Computed values

| compound | space group | case | measured | theory | remark | result |
|---|---|---|---|---|---|---|
| ordered GaTe<sub>0.25</sub>Se<sub>0.25</sub>S<sub>0.5</sub> | - | isolated sheet, uniaxial strain of +1.5% parallel to the shortest primitive vector, no Poisson relaxation | - | MS2 | doubtful | ionisation energy 5.84 eV |
| ordered In<sub>0.2</sub>Ga<sub>0.2</sub>Al<sub>0.6</sub>P | R3m | +3.6% biaxial (0001) strain at constant perpendicular cell length | - | PBEsol | - | effective mass of electrons 0.14 mₑ |
| ordered CdGe<sub>0.5</sub>Si<sub>0.5</sub>As<sub>2</sub> | P1 | lattice parameters set to Hg<sub>2</sub>GeSiAs<sub>4</sub> values | - | PBEsol | - | density of states within about 0.4 eV of the Fermi energy 0.216 states/eV per atom |
| VRuFePt | Pmmm | - | - | PBEsol+SOC | doubtful | density of states within about 0.2 eV of the Fermi energy 0.893 states/eV per atom; largest single-site spin moment (m<sub>max</sub>) 2.304 Bohr magnetons; maximum absolute local orbital moment 0.052 Bohr magnetons |
| K2YBiS4 | P2/m | - | - | PBEsol | - | Debye temperature from elastic constants 288.9 K |
| ordered Mg<sub>0.5</sub>Cd<sub>0.5</sub>Y<sub>3</sub>Si<sub>2</sub> | P4/mmm | lattice parameters set to MgCdY<sub>6</sub>Al<sub>4</sub> values | - | MS-PBEl | - | density of states within about 0.4 eV of the Fermi energy 0.767 states/eV per atom |
| Cu3Al | P63/mmc | -1.5% biaxial strain in the (10-10) plane | - | PET-MAD-S 1.6 (machine-learned potential) | - | atomic volume 11.8 Å³/atom |
| ScHOSe | P2<sub>1</sub>/m | - | - | r2SCAN | - | transverse sound velocity v<sub>t</sub> of the polycrystalline aggregate 2.853 km s⁻¹; Debye temperature from elastic constants 390.8 K |
| Pb<sub>3</sub>BiO<sub>6</sub> | R-3 | - | - | BLYP | - | E<sub>f</sub> -1.07 eV atom⁻¹ |
| In<sub>3</sub>BP<sub>4</sub> | R3m | - | - | PET-MAD-S 1.6 (machine-learned potential) | - | atomic volume 22.2 Å³/atom |
| RhCo3Al4 | P4/mmm | +2.25% uniaxial strain along [001] | - | MACE-MPA-0 (machine-learned potential) | - | atomic volume 12.2 Å³/atom |
| Au<sub>3</sub>AgIn<sub>3</sub>Sb<sub>2</sub> | I-4m2 | -1% (110) biaxial strain | - | r2SCAN | - | calculated band gap E<sub>g</sub> 0.00 eV |
| LiPt2 | Fd-3m | - | - | HSE06 | - | calculated band gap E<sub>g</sub> 0.00 eV |
| ordered Mg<sub>0.8</sub>Hg<sub>0.2</sub>O | C2/m | - | - | SevenNet-0 (machine-learned potential) | without LO-TO splitting | ω<sub>max</sub>(Γ) 545 1/cm |
| NbMoCr3C2 | Cm | +1% uniaxial strain along [001] | - | r2SCAN | - | lattice parameter along the a axis 8.519 Å; unit cell dimension b 2.913 Å; lattice constant c 6.702 Å; crystal density 8.135 g/cm^3; mean distance to the closest neighbouring atom 2.125 Å; minimum first-shell distance around Cr 2.029 Å |
| ordered Cs<sub>0.5</sub>Rb<sub>0.5</sub>LaO<sub>2</sub> | P-6m2 | -3% axial strain in the [1-100] direction | - | r2SCAN | - | calculated band gap E<sub>g</sub> 3.41 eV |
| Y<sub>2</sub>RePt<sub>3</sub>Si<sub>4</sub> | P-4m2 | - | - | HSE06 | - | density of states within about 0.2 eV of the Fermi energy 0.268 states/eV per atom |
| YSc<sub>2</sub>As<sub>3</sub> | I4/mmm | lattice parameters set to YSc<sub>2</sub>Sb<sub>3</sub> values | - | PBEsol | - | compression modulus 34 GPa |
| Sr2VGeO6 | Fm-3m | - | - | r2SCAN | - | atomic volume 11.3 Å³/atom |
| C<sub>3</sub>H<sub>6</sub>N<sub>2</sub>S | P2<sub>1</sub>/c | P = 0.5 GPa | C3H6N2S (P21/c) at ambient pressure: volume 9.55 Å³/atom (120 K, diffraction) | LDA | - | atomic volume 8.2 Å³/atom |
| TlInAl<sub>2</sub>Po<sub>4</sub> | I422 | - | - | r2SCAN | - | atomic volume 33.6 Å³/atom |
| Pb3SeSI2 | Cm | - | - | SevenNet-0 (machine-learned potential) | - | atomic volume 37.5 Å³/atom |
| Cd2Sn3O8 | C2/m | - | - | HSE06 | - | calculated band gap E<sub>g</sub> 2.87 eV |
| Ga<sub>4</sub>P<sub>3</sub>F<sub>3</sub> | Cm | - | - | HSE06@PBE | - | calculated smallest valence-to-conduction band gap at the same k-point 2.895 eV |
| V<sub>3</sub>Cr<sub>3</sub>Sb<sub>2</sub> | R32 | - | - | r2SCAN | doubtful: a missing or small moment may come from starting with too little spin, or none | crystal density 8.189 g/cm^3; mean distance to the closest neighbouring atom 2.476 Å; lattice parameter along the a axis 6.812 Å; lattice constant c 8.360 Å; Cr-site bond length averaged over the 14 nearest neighbours 2.803 Å |
| Mg2Lu2O5 | P63/mmc | - | - | HSE06 | - | effective mass of electrons 0.40 mₑ |
| C<sub>8</sub>H<sub>14</sub>O<sub>4</sub> | P1 | P = 0.5 GPa | - | MN12-SX | - | calculated band gap E<sub>g</sub> 6.78 eV |
| KErO<sub>2</sub> | R-3m | - | - | vdW-DF2 | doubtful: the cells may be in different spin or electronic states, so their differences needn't come from the stated change | largest single-site spin moment (m<sub>max</sub>) 2.824 Bohr magnetons |
| CuZn<sub>2</sub>P<sub>2</sub>O<sub>8</sub> | P-1 | -3.6% (100) biaxial strain | - | PBEsol+U | - | net magnetic moment μ 0.08 μB/atom |
| Al3BiTe2 | I4/mmm | - | - | LAK | - | E<sub>f</sub> 0.10 eV atom⁻¹ |
| HP1-silicon disulfide | P2<sub>1</sub>/c | sheared by +1.2% between the [010] and [100] axes | - | BLYP+D3 | - | directional harmonic mean hole mass ⟨1/m<sub>h</sub>*⟩⁻¹ 1.621 mₑ; E<sub>strain</sub> 0.164 meV/atom; shear stress σ<sub>s</sub> 0.184 GPa |
| RhAlCu<sub>2</sub> | Pmm2 | - | - | MS-B86bl | doubtful: it includes the strain energy of another functional's geometry | E<sub>f</sub> -0.29 eV atom⁻¹ |